According to hybrid DFT (HSE06), double perovskite InAgCs₂F₆ in Fm-3m, #225 has a theoretical Eg of 4.11 eV.
At the WC level, LiCd in Fd-3m (on the lattice of LiAl) shows a density of states within about 0.2 eV of the Fermi energy of 0.295 states/eV per atom and an average vF of 11.07 10⁵ m/s.
At the DFT (r2SCAN) level, Al₂RhRu in Fm-3m, #225 (cell parameters taken from RuCoAl₂) shows a B0 of 291 GPa.
At the DFT-PBEsol level, Zn₂CdTe₃ in P6₃mc, #186 shows a hole effective mass mh* harmonically averaged over directions of 0.207 m_e.
At the DFT-PBE level, ordered AlP₀.₅As₀.₅ in R3m, #160 ((0001) in-plane biaxial strain of +1.5%, no out-of-plane cell relaxation) shows a ⟨dNN⟩ of 2.430 Å, a shortest As–X distance (X in the first shell) of 2.479 Å and a distance from arsenic to the furthest atom in its first coordination sphere of 2.491 Å.
According to PET-OMAD-S (machine-learned potential), KLaAsCl in R3m has a volume of 31.0 A^3/atom.
According to DFT-PBE, ordered In₀.₅Ga₀.₅P₀.₅Sb₀.₅ in Pmm2, #25 ((100) plane strained biaxially by +1.2%) has a lattice parameter along the a axis of 4.225 Å, a b of 4.368 Å, a c-axis lattice parameter of 6.197 Å, a D_calc of 4.897 g/cc, a ⟨dNN⟩ of 2.572 Å and a shortest Sb–X distance (X in the first shell) of 2.681 Å.
At the PBE+D3(BJ) level, MoNbSe₃S in P3m1, #156 shows a formation energy of -0.82 eV per atom.
At the DFT-PBEsol level, HfZr6TiN8 in P2/m shows a formation energy of -1.95 eV per atom.
In experiments on TiMgO3 (R-3), the static permittivity is 17. At the DFT (r2SCAN) level, geikielite (TiMgO₃) shows a static εr of 18.0.
At the DFT-PBEsol level, GaIn₂PAs₂ in P3m1, #156 (remark: without LO-TO splitting) shows a top zone-centre optical mode of 339 cm^-1.
According to DFT-PBEsol, an isolated sheet of TiSnSe₄ has a theoretical Eg of 0.00 eV.
At the DFT-PBEsol level, GaAlB2N4 in Cm shows a hole effective mass mh* harmonically averaged over directions of 0.686 m_e.
Measurements on Sc2O3 (Ia-3) find a band gap of 6.0 eV (approximate). According to DFT-PBE, Sc₂O₃ in R-3, #148 has a theoretical Eg of 4.07 eV.
At the DFT (LDA) level, TiSi₂O₆ in C222, #21 (uniaxially strained by -2.4% along [010]) shows a volume of 15.1 A^3/atom.
When unstrained AlSb (F-43m) is measured, the volume is 28.86 Å³/atom (diffraction). At the DFT-PBEsol level, AlSb (uniaxially strained by -1% along [111]) shows a volume of 29.2 A^3/atom.
According to PET-MAD-S 1.6 (machine-learned potential), MgZn4S4Se in R3m has a frequency of the lowest Γ-point optical mode (negative values denote imaginary frequencies) of 42.90 cm^-1.
At the PBEsol+D3(BJ) level, cubic spinel Ga₂ZnO₄ shows a theoretical Eg of 2.57 eV.
According to DFT-PBE, Zn₂Ca in P6/mmm, #191 ((0001) plane strained biaxially by -2%) (remark: doubtful) has a strain energy per atom of 2.645 meV per atom.
At the DFT-PBE level, AgH₂OCl in Cmcm, #63 (remark: doubtful: it includes the strain energy of another functional's geometry) shows a formation energy of -0.73 eV per atom.
According to DFT-PBE, NbGaO₄ in Pmc2₁, #26 (+2.25% shear, axes [100] and [010]) has a hole effective mass mh* harmonically averaged over directions of 3.775 m_e.
At the DFT-PBE level, ordered In₀.₆Ga₀.₄Sb in R3m, #160 (remark: doubtful) shows a density of states within about 0.2 eV of the Fermi energy of 0.029 states/eV per atom.
At the DFT-PBE level, CaCdZnS3 in P3m1 (+1% biaxial strain in the (0001) plane) shows a volume of 26.0 A^3/atom.
At the PET-OMAD-S (machine-learned potential) level, Ag₉InGeBi in P3m1, #156 (remark: without LO-TO splitting) shows a top zone-centre optical mode of 148 cm^-1.
According to DFT-PBE, CrNb₂Si₆ in C222, #21 has a formation energy of -0.41 eV per atom.
According to PET-OMAD-S (machine-learned potential), an isolated sheet of BiSbTe₃ (biaxially strained in plane by +0.8%) has a strain energy per atom of 0.707 meV per atom and a mean in-plane 2D stress (positive = tensile) of 0.438 N/m.
At the DFT-PBE level, Al₃PAsSb in P3m1, #156 (uniaxially strained by +1% along [11-20]) shows a volume of 24.8 A^3/atom.
At the DFT-PBE level, ZrSiO₄ in P2/c, #13 shows a shortest O–X distance (X in the first shell) of 1.773 Å and a distance from oxygen to the furthest atom in its first coordination sphere of 1.795 Å.
At the WC level, NbTiSi₄ in F222, #22 shows a density of states within about 0.2 eV of the Fermi energy of 0.263 states/eV per atom.
As measured, unstrained SnCu3 (Cmcm) has a volume of 14.29 Å³/atom (293 K, diffraction). At the PET-OMat-S (machine-learned potential) level, SnCu₃ in P6₃/mmc, #194 ((0001) plane strained biaxially by -3%) shows a volume of 14.1 A^3/atom.
At the r2SCAN+D3(BJ) level, W4SeTe7 in Pm (+4.5% biaxial strain in the (001) plane) shows a distance from tungsten to the furthest atom in its first coordination sphere of 2.998 Å and an out-of-plane strain ε⊥ for the (001) orientation of -5.516 %.
At the GFN1-xTB (tight binding) level, Ga₃ScO₆ in Cm, #8 shows a volume of 10.8 A^3/atom.